Simulation summary

DFT (PBE) run on zinc-blende CuCl (F-43m) finished: V/N = 20.0 A^3/atom; vs expt.: volume = 19.90 Å³/atom (diffraction)
MACE-MPA-0 (machine-learned potential) run on GaLuO₃ (Imm2, orthorhombic) finished: V/N = 11.4 A^3/atom
DFT (PBE) run on PdPtSi (P4̄3m, cubic) finished: DOS within ~0.4 eV of EF = 0.435 states/eV per atom, highest phonon frequency at q = 0 for the cell used in the calculation = 360.1 cm⁻¹, energy relative to the ordered F4̄3m structure = 11.15 meV per atom
HSE06 hybrid DFT run on BiMn₂O₆Sr (I4mm, tetragonal), -3.6% uniaxial strain along [100] finished: maximum atom-resolved spin moment = 3.470 μB